DFT results

Crystal; Space group; System; Functional; Remark; Volume [Å³ per atom]; experiment
MgSe₂O₅; C2/c, monoclinic; -; DFT (PBEsol); -; 13.2; -
SnC₇; P4̄3m, cubic; -; r2SCAN meta-GGA; -; 8.1; -
NaY2CuS4; Cmcm; -; DFT (PBEsol); -; 20.9; -
PtIrSi₂; P2₁/m, monoclinic; +0.75% biaxial strain in the (001) plane; PET-OMAD-S (machine-learned potential); -; 14.6; -
Ti₃SrBa₂O₉; Pm, monoclinic; +0.8% biaxial strain in the (001) plane; PET-MAD-S 1.6 (machine-learned potential); -; 12.7; -
SnNi₂Nb₈Si; P422, tetragonal; -; r2SCAN meta-GGA; -; 16.8; -
Nb₃Ti₃C₄Si₂; P3m1, trigonal; -; SevenNet-l3i5 (machine-learned potential); -; 12.7; -
GaIn₂AsSb₂; P3m1, trigonal; -1% uniaxial strain along [1-100]; DFT (PBE); -; 31.9; -
rock-salt SrSe; -; -; rev-vdW-DF2; -; 30.7; volume = 30.23 Å³/atom (diffraction)
CuS; P4₂/mmc, tetragonal; -; revPBE; -; 19.1; CuS (P63/mmc): volume = 16.97 Å³/atom (diffraction)
NbInO₄; P4̄m2, tetragonal; -; DFT (PBEsol); -; 11.2; NbInO4 (P2/c): volume = 11.96 Å³/atom (diffraction)
NbScCa₂O₆; P4/mmm, tetragonal; at 4.5 GPa; DFT (PBEsol); -; 12.4; -
TaMoW2; F-43m; -; DFT (PBEsol); -; 16.0; -
C₃Si₅; Amm2, orthorhombic; -; DFT (PBEsol); -; 12.4; -
CuLuO₂; R3̄m, rhombohedral; at 1.5 GPa; DFT (PBEsol); -; 14.2; -
TaSbO₅; I4mm, tetragonal; -; SevenNet-l3i5 (machine-learned potential); -; 18.9; -
BaTiO3; Amm2; +1.5% uniaxial strain along [010]; PET-OMat-S (machine-learned potential); -; 13.8; unstrained BaTiO3 (Amm2): volume = 12.85 Å³/atom (diffraction)
Nb₂Hf₃CN₄; R3̄m, rhombohedral; -; PET-OMAD-S (machine-learned potential); -; 11.2; -
hexagonal La2O3; P-3m1; -; CHGNet 0.3.0 (machine-learned potential); -; 16.7; La2O3 (Ia-3): volume = 18.62 Å³/atom (diffraction)
Mn₂Cu₂AsSb; P4mm, tetragonal; +2.4% uniaxial strain along [001]; MACE-MPA-0 (machine-learned potential); not the ground state; 16.2; -
Pb2HfSnO6; P4/mmm; at 5 GPa; SevenNet-0 (machine-learned potential); -; 13.8; -
Ni₃Pd₂CoFe₂; C2/m, monoclinic; -; EAM (force field); -; 12.3; -
InBAs2; P-4m2; +4.5% biaxial strain in the (001) plane; PET-OMAD-S (machine-learned potential); -; 21.1; -
ZrHfSrBaO₆; Pmmm, orthorhombic; -; DFT (PBEsol); -; 14.3; -
Fe₂Li₂PAs; P4mm, tetragonal; +1% biaxial strain in the (110) plane; DFT (PBEsol); -; 13.9; -
SnPb₂SeTe₂; Imm2, orthorhombic; +0.8% biaxial strain in the (010) plane; r2SCAN meta-GGA; -; 32.9; -
MoWS₂Se₂; P3m1, trigonal; -3% biaxial strain in the (0001) plane; GFN1-xTB (tight binding); doubtful: it relaxed to a cell whose proportions differ from the given one's by over 8%; 17.2; -
NbAs₂; C2/m, monoclinic; -0.5% uniaxial strain along [100]; DFT (PBEsol); -; 17.7; unstrained NbAs2 (C2/m): volume = 18.01 Å³/atom (295 K, diffraction)
GeSc2SeTe3; Imm2; +1.5% uniaxial strain along [010]; DFT-LDA; -; 26.0; -
CoGe; Pm3̄m, cubic; -; PET-OMat-S (machine-learned potential); -; 12.5; -
CrHfN₂; P3̄m1, trigonal; -; DFT (PBE); -; 10.7; -
Pb2ZrHfO6; P4/mmm; at 6 GPa; PET-OMAD-S (machine-learned potential); -; 13.6; -